First-principles data

WGe₂ (tungsten digermanide) (I4/mmm), (100) facet, 5.0 Å film / r2SCAN+rVV10 (remark: doubtful) / near-Fermi-level density of states (DOS, window half-width ≈ 0.2 eV): 0.488 states/eV per atom
ordered W₀.₅Mo₀.₅N (P3m1), V_N× center (next to 3 Mo and 1 W), 36-atom cell / r2SCAN / average outward movement of the atoms coordinating the defect site: -0.095 angstrom / largest atomic shift in the host crystal: 0.128 angstrom
ordered CdSe₀.₂₅Te₀.₇₅ (Cm) / MACE-MPA-0 (machine-learned potential) / V/N: 35.1 Å^3/atom
CoIr₃Si₄ (Pm) / PBEsol / computed VBM–CBM gap: 0.00 eV
CrAsBr (R3m), neutral As-on-Br antisite (site 1 of 2), 24-atom cell, from the pure elements / PBEsol / energy of formation: 1.68 eV
wurtzite InN (P63mc), (11-20) surface, 7.1 Å film / PBEsol / E_surf: 1.43 J/m2
BN (Fmm2), sheet, 4 layers / r2SCAN / electron affinity (EA): 1.67 eV [measured: BN (cubic, F-43m): electron affinity -0.3 eV]
GeBi₂Te₄, P_Te center (next to 3 Bi) in a sheet, 1 in 16 / r2SCAN (remark: doubtful) / cell spin magnetic moment: 0.333 Bohr magnetons / maximum site-projected spin moment: 0.035 Bohr magnetons
MgSiN₂ (magnesium silicon nitride) (P3m1), (112̄0) facet, 4.7 Å film / PBE0@PBE / electron affinity (EA): 2.90 eV
C (carbon), N_C center in a sheet, under +1.5% of biaxial strain in its plane, 3.12% N / HSE06 / maximum site-projected spin moment: 0.145 Bohr magnetons
SnBiSbTe4 (R3m), sheet, 1 layer / r2SCAN+rVV10 (remark: doubtful) / ionization energy: 5.17 eV
zeta-Nb₄C₃, B_C center (site 2 of 2), 1 in 12 / rev-vdW-DF2 / near-Fermi-level density of states (DOS, window half-width ≈ 0.4 eV): 0.395 states/eV per atom
rock-salt potassium chloride / PBEsol / computed VBM–CBM gap: 5.13 eV [measured: band gap 8.5 eV]
PtNiSi2 (Pmc21), (010) surface, 11.7 Å film / PBE / E_surf: 1.96 J/m2
(001)-oriented Th2S3-type titanium(III) oxide surface (Pnma), 8.2 Å film / PBE / ⟨dNN⟩: 1.953 angstrom / slab thickness between the outermost nuclei: 7.366 angstrom / minimum interatomic distance: 1.847 angstrom
(101̄0)-oriented C14 Laves phase TaCo₂ surface, 12.4 Å film / r2SCAN+rVV10 / computed VBM–CBM gap: 0.00 eV
SnGeSSe (R3m), neutral Ge vacancy, 28-atom cell, from the pure elements / SevenNet-l3i5 (machine-learned potential) / energy of formation: 0.06 eV
ordered GaTe₀.₃₇₅Se₀.₃₇₅S₀.₂₅ (P3m1), V_Ga× center (site 2 of 8), 48-atom cell, from the pure elements / PET-OMat-S+D3(BJ) (machine-learned potential) / energy of formation: 1.62 eV
GeSiCSn (Pm) / vdW-DF-cx / near-Fermi-level density of states (DOS, window half-width ≈ 0.4 eV): 0.098 states/eV per atom
(010)-oriented ordered W₀.₅Mo₀.₅GeSi surface (Cm), 9.8 Å film / r2SCAN (remark: doubtful: it includes the strain energy of another functional's geometry) / E_surf: 2.44 J/m2
HfZrS3Se (Pm) / PET-MAD-S 1.6+D3(BJ) (machine-learned potential) / V/N: 23.3 Å^3/atom
ordered NbAs₀.₅P₀.₅ (Imm2) / PBE (remark: doubtful) / near-Fermi-level density of states (DOS, window half-width ≈ 0.2 eV): 0.174 states/eV per atom / mean Fermi velocity ⟨vF⟩: 3.125 10⁵ m/s
ZrSnSiGeO₈ (Pmmm) / mBJ / mh* (harmonic average over directions): 2.952 m0
delafossite CuInO2 (R-3m), (11-20) surface, 10.1 Å film / PBE / ⟨dNN⟩: 1.925 angstrom / slab thickness between the outermost nuclei: 8.423 angstrom / minimum interatomic distance: 1.832 angstrom